Calculated properties

Calculations on a (111)-oriented L12 Au₃Li surface (thickness t = 4.6 Å) with PBEsol (remark: doubtful) yield a density of electronic states g(E) within roughly 0.2 eV on either side of the Fermi level of 0.259 states/eV per atom.

Calculations on the (110) facet of niobium nitride (NbN) (I4₁md) (thickness t = 5.1 Å) with PBE yield an average nearest-neighbor distance of 2.122 Å, a geometric slab thickness excluding atomic radii of 4.028 Å and a shortest interatomic distance of 2.094 Å.

Calculations on an ultrathin sheet of Hf1 S5 Se1 Sn2 (Cm) (thickness of 2 layers) with HSE06@PBE yield an E_vac − E_CBM of 5.3 eV.

With PBE, we obtain for a neutral vacancy on the Ti sublattice (V_Ti) in As1 Cd1 P1 Ti1 (R3m) (32-atom supercell, +1% in-plane biaxial strain, (0001)-oriented in the ordered crystal's frame) a theoretical occupied-unoccupied gap of 0.015 eV.

With PBEsol, we obtain for an ultrathin sheet of ordered Ta₀.₅Nb₀.₅TeSe a work function φ of 5.3 eV.

Calculations on neutral Ga on the Ag site (Ga_Ag) in Ag1 Ga1 O6 Sn2 (R3) (simulation box of 40 atoms) with PBE (remark: doubtful: the average over energy may be far from the value at the Fermi level itself, and can even change the other way) yield a density of electronic states g(E) within roughly 0.4 eV on either side of the Fermi level of 0.065 states/eV per atom.

With PBEsol, we obtain for a (001)-oriented rock-salt hafnium carbide surface (Fm-3m) (thickness t = 16.3 Å) a density of electronic states g(E) within roughly 0.2 eV on either side of the Fermi level of 0.129 states/eV per atom.

With PBEsol, we obtain for Zn2SnSiN4 (Pc) an atomic volume of 12 Å^3/atom.

With PBE, we obtain for a (010)-oriented Mo5 Ta1 surface (Cmmm) (thickness t = 6.7 Å) (remark: doubtful) a density of electronic states g(E) within roughly 0.2 eV on either side of the Fermi level of 1.113 states/eV per atom.

With PBEsol, we obtain for a (100)-oriented Ag1 Al6 surface (C2/m) (thickness t = 4.3 Å) an average nearest-neighbor distance of 2.720 Å, a geometric slab thickness excluding atomic radii of 3.262 Å and a shortest interatomic distance of 2.677 Å.

With r2SCAN, we obtain for a (100)-oriented B19 TiPt surface (thickness t = 6.9 Å) a work function φ of 4.1 eV.

With PBE, we obtain for ordered SnSi₁.₅Ge₀.₅C₂ (P3m1) an atomic volume of 15 Å^3/atom.

Experiment gives Ga2S3 (Cc) a formation enthalpy of -516 kJ/mol (298 K, thermochemical tables). Calculations on monoclinic gallium(III) sulfide (Cc) with PBEsol (remark: doubtful: it includes the strain energy of another functional's geometry) yield an E_f of -0.7 eV per atom.

As measured, GaN (P63mc) has a static permittivity of 9 (300 K). Calculations on rock-salt gallium nitride with PBEsol (remark: doubtful) yield a total (electronic + ionic) dielectric constant of 53.

Calculations on a (110)-oriented In1 Li1 O1 surface (P4/mmm) (thickness t = 6.4 Å) with PW91 yield a density of electronic states g(E) within roughly 0.2 eV on either side of the Fermi level of 0.187 states/eV per atom.

With PBE0@PBE, we obtain for cesium tetrachloropalladate(II) (Cs₂PdCl₄) (P4/mmm) a theoretical largest energy gap near the Fermi level of 4.156 eV and a theoretical occupied-unoccupied gap of 4.156 eV.

Calculations on a (110)-oriented rock-salt rubidium hydride surface (thickness t = 8.4 Å) with PBEsol yield a VBM depth below vacuum of 3.1 eV.

Calculations on neutral W on the Mo site (W_Mo) (site 1 of 2) in Mo2 P4 Ta1 W1 (Amm2) (simulation box of 24 atoms) with PBEsol yield a density of electronic states g(E) within roughly 0.4 eV on either side of the Fermi level of 0.438 states/eV per atom.

Calculations on a Se dopant on an As site (Se_As) (site 6 of 7) in ordered In₀.₅Al₀.₅As₀.₈₇₅Sb₀.₁₂₅ (Pm) (1 in every 14 substituted) with LDA (remark: doubtful: it includes the strain energy of another functional's geometry) yield a substitution energy of 0.2 eV.

With PBEsol+D3(BJ), we obtain for the (11-20) surface of Ga2NP (P3m1) (3.5 Å film) (remark: doubtful: it includes the strain energy of another functional's geometry) a surface energy γ of 0.9 J/m².

Calculations on a (11-20)-oriented As1 Br1 Cu1 Ga1 surface (R3m) (thickness t = 6.1 Å) with PBE yield a VBM depth below vacuum of 5.3 eV.

With r2SCAN+rVV10, we obtain for neutral Se on the S site (Se_S) (site 3 of 3) in ordered W₀.₅Mo₀.₅S₁.₅Se₀.₅ (P3m1) (vs. pure elements, 24 atoms/cell) (remark: doubtful: it includes the strain energy of another functional's geometry) a formation energy E_f of 0.5 eV.

With r2SCAN, we obtain for Zn3Ag5 (Amm2) an E_f of 0.0 eV per atom.

Calculations on the (010) surface of SnGeTe2 (Cm) (4.3 Å film) with HSE06@PBE yield a theoretical smallest direct gap of 1.079 eV.